Calculated properties

r2SCAN+rVV10 run on Co2FeTe4 (space group C2/m, no. 12), at 5 GPa finished: net magnetization = 0.34 Bohr magnetons per atom
PBEsol run on Hg3Sb2P4 (space group P-43m, no. 215) finished: formation energy from the elements = 0.34 eV atom⁻¹
HSE06@PBE run on Hf3Si3N8 (space group C2) finished: computed minimum direct band gap = 3.029 eV
r2SCAN run on ordered Hg0.5Zn0.5Se (space group P3m1, no. 156) finished: atomic volume = 26.1 A^3/atom
MACE-MPA-0 (machine-learned potential) run on SnCuAg2 (space group P3m1, no. 156) finished: bulk modulus B_0 = 68 GPa
r2SCAN run on RuMo2N3 (space group Cmc21, no. 36) finished: mean density of states in a window of roughly ±0.4 eV centred on E_F = 0.462 states/eV per atom
PBE run on L12 Au3Pd (space group Pm-3m, no. 221) finished: formation energy from the elements = -0.08 eV atom⁻¹ [lab value: Au3Pd (alloy, Fm-3m): formation enthalpy = -32 kJ/mol (298 K, direct reaction calorimetry)]
r2SCAN+D3(BJ)-ATM run on TiPt3SSe7 (space group Pm) (remark: doubtful: it relaxed to a cell whose proportions differ from the given one's by over 8%) finished: computed minimum direct band gap = 0.593 eV
PET-OMat-S (machine-learned potential) run on MoTa3C4 (space group Pm-3m, no. 221) finished: bulk modulus B_0 = 325 GPa
rev-vdW-DF2 run on WZrC2 (space group P-6m2, no. 187), +2.4% biaxial strain in the (0001) plane finished: mean density of states in a window of roughly ±0.2 eV centred on E_F = 0.656 states/eV per atom, average v_F = 2.925 10⁵ m/s, strain energy E_s = 23.78 meV per atom, ⟨σ_∥⟩ (tension positive) = 12.88 GPa
r2SCAN run on tellurium-I, -2.25% uniaxial strain along [11-20], other dimensions held finished: strain energy E_s = 1.389 meV per atom, applied uniaxial stress (σ > 0 for tension) = -0.550 GPa
PBE run on Cs2LiLuCl6 (space group R-3m), -1.2% uniaxial strain along [11-20] finished: effective mass of electrons = 1.18 m_e